- MoP (space group P-6m2, hexagonal): revPBE calculated band gap 0.00 eV [experiment: band gap = 0 eV (a metal, no gap)]
- GaBP2 (space group R3m, rhombohedral), (11-20) facet, 5.2 Å thin film: HSE06@PBE calculated band gap 0.92 eV